Simulation summary

Hf4ZrN5 [No. 139], Sn_Hf (site 2 of 2), 12.5% Sn-doped by DFT (PBEsol) => lattice parameter along the a axis 3.200 Å, cell parameter along the c axis 22.79 Å, average bond length at the dopant site (6 nearest neighbors) 2.289 Å, per-atom volume change ΔV/V0 2.224 %
CdZnTe2 [No. 156], Ga_Zn (site 3 of 3), 1 in every 9 substituted by DFT (PBEsol) => calculated energy of the lowest unoccupied state relative to the highest occupied state 0.000 eV
GaAl3O6 [R3], Zn substituting for Al (site 1 of 3), 1 in 12 by DFT-LDA (remark: doubtful: it includes the strain energy of another functional's geometry) => substitution energy E_sub 6.27 eV
Fe2P-type Pt2Ge by DFT-LDA (remark: doubtful: it includes the strain energy of another functional's geometry) => ΔEf -0.36 eV atom⁻¹
B3 aluminum monophosphide(110), thickness t = 9.6 Å by PBE+D3 => calculated direct gap Eg,dir 1.267 eV [experiment: bulk AlP (F-43m): smallest direct gap 3.62 eV]
CdZnSSe [No. 156] by GLLB-SC => calculated direct gap Eg,dir 1.462 eV [experiment: Cd0.5Zn0.5S0.5Se0.5 (wurtzite, P63mc): band gap 2.45 eV (film, 300 K, optical transmission)]
hexagonal Laves phase NbCr2 by MACE-MPA-0 (machine-learned potential) => ΔEf -0.03 eV atom⁻¹ [experiment: NbCr2 (Fd-3m): formation enthalpy -8.701 kJ/mol (drop solution calorimetry)]
Ti2CN(10-10) [No. 166], thickness t = 4.3 Å by PET-MAD-S 1.6 (machine-learned potential) => surface energy 3.60 J m-2
WSiC2 [P63mc], N substituting for C (4-fold site), 1 in 16 by r2SCAN meta-GGA (remark: doubtful: it includes the strain energy of another functional's geometry) => substitution energy E_sub -1.48 eV
TaNb3(110) [No. 225], thickness t = 4.6 Å by DFT (PBEsol) => ⟨dNN⟩ 2.681 Å, film thickness (nucleus to nucleus) 2.160 Å, shortest interatomic distance 2.681 Å
Ta2NbC3(001) [No. 71], thickness t = 9.5 Å by RPBE => calculated bandgap 0.00 eV
chromium silicon tritelluride [No. 148], nanosheet, 2L by r2SCAN meta-GGA => conduction-band effective mass 0.35 mₑ
elemental selenium [No. 5] by GLLB-SC => calculated bandgap 0.91 eV [experiment: Se (gray, helical chains, P3121): band gap 1.84 eV]
copper aluminium ditelluride [No. 160] by DFT (PBEsol) => N(E) within ~0.4 eV of EF 0.135 states/eV per atom
NbReSi4 [No. 2] by DFT (PBE) => calculated bandgap 0.00 eV
HfTiN(010) [No. 65], thickness t = 11.2 Å by r2SCAN meta-GGA => surface energy 2.80 J m-2